WMoS2Se2 (P-6m2), under an applied pressure of 8 GPa by LDA (remark: without LO-TO splitting) => maximum zone-center phonon frequency (no LO-TO splitting) 478 cm-1
VMnB4 (Pmmm) by PBE => length of lattice vector a 2.999 Å, lattice parameter b 3.005 Å, cell length c 5.159 Å, density 5.326 g/cc, average nearest-neighbor distance 1.904 Å, shortest Mn nearest-neighbour distance 2.276 Å
MnAu (Pm-3m) by PBEsol (remark: not the ground state) => net magnetic moment μ 2.0 μ_B/atom
wurtzite ZnO (P63mc) by BLYP => relative energy E_rel (reference: P42/mnm structure) -16.74 meV atom⁻¹
cubic fluorite SnO2 by PBE (remark: doubtful) => average DOS within approximately ±0.2 eV of the Fermi level 0.015 states/eV per atom, elastic stiffness c11 467.9 GPa, elastic stiffness c12 45.62 GPa, ν (Hill average) 0.365 [measured: SnO2 (P42/mnm): Poisson's ratio = 0.29 (single crystal, Voigt-Reuss-Hill average of ultrasonic elastic constants)]
TaSbSe5 (I4mm) by MS2 => average DOS within approximately ±0.2 eV of the Fermi level 0.420 states/eV per atom
In2Ga2AlAs5 (Cm), +0.5% uniaxial strain along [001] by r2SCAN => length of lattice vector a 21.49 Å, lattice parameter b 4.120 Å, cell length c 5.862 Å, density 5.123 g/cc, average nearest-neighbor distance 2.488 Å, shortest In nearest-neighbour distance 2.606 Å
Co2Cu2InAl (P-6m2) by PBE => formation enthalpy 0.0 eV/atom
Ag2CuSn (Pmm2), +1% (001) biaxial strain by LDA => volume 16 Å^3/atom
AgSbF4 (Cmmm) by PBEsol => length of lattice vector a 7.397 Å, lattice parameter b 7.713 Å, cell length c 3.617 Å, density 4.918 g/cc, average nearest-neighbor distance 2.217 Å
NaBiOTe (P4/nmm) by SevenNet-l3i5 (machine-learned potential) (remark: without LO-TO splitting) => maximum zone-center phonon frequency (no LO-TO splitting) 398 cm-1
ordered Sn0.5Ge0.5Se (R-3m), -0.5% (0001) biaxial strain by PBEsol+SOC => strain energy Es 0.340 meV atom⁻¹, average in-plane stress (tensile positive) -0.461 GPa
AlPS4 (P-42c), +2.4% (001) biaxial strain by GW (G0W0@PBE) => calculated band gap 4.1 eV
TiZr3O8 (I4/mmm) by r2SCAN => calculated band gap 2.1 eV
Ca2ZrTiO6 (P4/mmm), with the lattice vectors of Pb2ZrTiO6 by HSE06 => calculated minimum direct band gap 3.909 eV
Ta2O5 (Pmmn), -1.5% (100) biaxial strain by PW91 => mh* (harmonic average over directions) 1.971 m₀
KSrAl7Ge (P4mm) by PBE => formation enthalpy -0.1 eV/atom
HfPtSe4 (P2/m), +1.5% uniaxial strain parallel to [001] by MACE-MPA-0+D3(BJ) (machine-learned potential) => strain energy Es 0.846 meV atom⁻¹, uniaxial stress (+ tensile, − compressive) 0.806 GPa
ordered Ge0.875Si0.125 (Cmm2) by PBEsol => volume 23 Å^3/atom
ordered Sc0.5Ga0.5N (P4/mmm) by PBE (remark: doubtful: it includes the strain energy of another functional's geometry) => relative energy vs. R-3m ordering 48.44 meV atom⁻¹
In3Na5O4 (Pmm2), +0.5% uniaxial strain along [010] by MACE-MPA-0 (machine-learned potential) => volume 18 Å^3/atom
Li2ZrF6 (P-31m) by PBEsol (remark: doubtful) => electron effective mass m* 4.77 m₀
ordered SnS0.5Se0.5, freestanding sheet by PBE => length of lattice vector a 4.240 Å, average nearest-neighbor distance 2.647 Å, height difference Δz between the highest and lowest atoms 2.755 Å, shortest S nearest-neighbour distance 2.588 Å, longest S bond length in the first coordination shell 2.588 Å
In2Ga2As3P (P3m1) by PET-OMAD-S (machine-learned potential) => volume 25 Å^3/atom
bulk Janus 3R-MoSSe, -1% uniaxial strain parallel to [11-20] by rev-vdW-DF2 (remark: doubtful) => electron effective mass m* 0.63 m₀
NaLiS2 (P3m1) by PBEsol+D3(BJ) => electron effective mass m* 0.45 m₀
Bi5SbSe2Te7 (P3m1) by PBEsol+D3(BJ) (remark: doubtful: the gap is so narrow that the bands may be crossed or inverted) => calculated band gap 0.1 eV
ordered W0.5Mo0.5Se2 (Pm) by optB88-vdW => formation enthalpy -0.5 eV/atom
MoRu3 (P6_3/mmc), +3% (0001) biaxial strain by r²SCAN+D3(BJ) => volume 14 Å^3/atom
ordered CdS0.875Se0.125 (P3m1), +1.5% uniaxial strain parallel to [1-100] by PET-OMAD-S (machine-learned potential) => volume 25 Å^3/atom
ordered Sn0.25Si0.75 (P-4m2) by PET-OMAD-S (machine-learned potential) => elastic stiffness c44 44.48 GPa
YPb2TaO6 (P4/mmm) by WC => formation enthalpy -2.4 eV/atom